## zirconium titanium selenide ZrTi2Se6, ultrathin sheet
PBEsol results
remark: doubtful
density of states within about 0.4 eV of the Fermi energy: 0.229 states/eV per atom

## As4Ga2In4NP (C222, orthorhombic)
PET-MAD-S 1.6 (machine-learned potential) results
mean atomic volume: 23.6 Å3/atom

## indium selenide InSe (R3m, rhombohedral), ultrathin sheet, 1L
PBE+D3(BJ) results
E_f: -0.42 eV/atom

## rutile GeO2, neutral oxygen vacancy (V_{O}), 24-atom supercell
PBE results
avg. 1NN radial relaxation around the defect (+ outward, − inward): -0.036 angstrom
greatest distance moved by any host atom: 0.105 angstrom

## Ge2Se3Sn (Cm, monoclinic)
PBEsol results
a-axis lattice constant: 13.35 angstrom
unit-cell parameter b: 4.017 angstrom
lattice constant c: 5.763 angstrom
ρ_calc: 5.921 g cm⁻³
⟨d_NN⟩: 2.684 angstrom
lattice parameter β (conventional cell): 114.6 °

## Br2Ca2CuO2, substitutional sulfur impurity at the bromine site (S_{Br}) in a sheet, substituted fraction x = 1/8
r²SCAN+SOC results
remark: doubtful: it includes the strain energy of another functional's geometry
ΔE_sub: 1.87 eV

## gallium scandium oxide GaScO3 (Cm, monoclinic), neutral gallium on the scandium site (Ga_{Sc}) (6-fold site), 30-site supercell, all Δμ = 0 relative to the elemental phases
SevenNet-l3i5 (machine-learned potential) results
defect formation enthalpy ΔH_f: 4.42 eV

## cubic SZn(110) slab, 7.7 Å thin film
HSE06@PBE results
theoretical minimum direct band gap: 3.519 eV
measured: bulk SZn (F-43m): band gap 3.7 eV (295 K, optical transmission)

## magnesium cadmium fluoride Mg3CdF8 (Cmcm, orthorhombic), substitutional lithium impurity at the magnesium site (Li_{Mg}) (site 2 of 2), substituted fraction x = 1/6
PBEsol results
theoretical widest gap in the density of states around E_F: 5.250 eV
theoretical energy of the lowest unoccupied state relative to the highest occupied state: 0.000 eV

## Ge9Si (Cm, monoclinic), neutral germanium vacancy (V_{Ge}) (site 1 of 9), 30-atom supercell
revPBE results
theoretical energy of the lowest unoccupied state relative to the highest occupied state: 0.000 eV

## Pd-Ni compound PdNi (R-3m, rhombohedral)
PBEsol results
density of states within about 0.4 eV of the Fermi energy: 1.501 states/eV per atom
near-E_F spin polarization: -56.59 %
maximum local spin moment: 0.843 μ_B

## α-GeSe (Pnma), sheet, 4 layers
rev-vdW-DF2 results
⟨d_NN⟩: 2.570 angstrom
thickness between the outermost atoms: 19.17 angstrom
mean interlayer d-spacing: 5.521 angstrom

## copper indium scandium oxide Cu2InScO4 (P-3m1, trigonal), (11-20) slab, 8.1 Å thin film
r²SCAN results
ionization energy: 4.33 eV

## Hf3S4Se4Zr (P3m1, trigonal)
PBE+D3(BJ) results
theoretical minimum direct band gap: 0.641 eV

## chromium nitride CrN (I4/mmm, tetragonal), neutral nitrogen vacancy (V_{N}), 32-atom supercell
PBE results
avg. 1NN radial relaxation around the defect (+ outward, − inward): 0.007 angstrom
greatest distance moved by any host atom: 0.018 angstrom

## lead tin iodide PbSnI6 (R3, rhombohedral), ultrathin sheet, 1L
r²SCAN+rVV10 results
ionization energy: 6.41 eV

## Ti-Ni-In compound TiNi2In (Fm-3m, cubic), substitutional hafnium impurity at the titanium site (Hf_{Ti}), Hf doping level: 12.5%
LDA results
density of states within about 0.4 eV of the Fermi energy: 0.785 states/eV per atom

## potassium tantalum niobium oxide K3Ta2NbO9 (P4/mmm, tetragonal), substitutional fluorine impurity at the oxygen site (F_{O}) (site 2 of 4), substituted fraction x = 1/36
r²SCAN+D3(BJ) results
ΔE_sub: -0.71 eV

## silver copper sulfide AgCuS (Pnma, orthorhombic), (010) slab, 7.9 Å thin film
PBEsol results
⟨d_NN⟩: 2.259 angstrom
film thickness t from the outermost nuclear positions: 6.755 angstrom
minimum distance between any two atoms: 2.133 angstrom

## Ru-Al compound RuAl, (110)-cut slab, about 8 Å thick, with tantalum in place of the outermost aluminum
PBE results
workfunction: 4.94 eV

## As2Cs3I9 (P-3m1, trigonal)
PBE+D3(BJ) results
remark: doubtful: it includes the strain energy of another functional's geometry
E_f: -1.12 eV/atom

## WMoAl10 (P312), Zn substituting for Al (site 4 of 5), 1 in 30
PET-MAD-S 1.6 (machine-learned potential) results
ΔE_sub: 0.64 eV

## SSe7W4 (P3m1, trigonal), neutral tungsten vacancy (V_{W}) (site 2 of 4), 36-atom supercell
LDA results
total magnetization of the cell: 0.091 μ_B
maximum local spin moment: 0.015 μ_B

## Cd4Se3Te (Pmm2, orthorhombic)
PBE0 results
theoretical widest gap in the density of states around E_F: 1.959 eV
theoretical energy of the lowest unoccupied state relative to the highest occupied state: 1.959 eV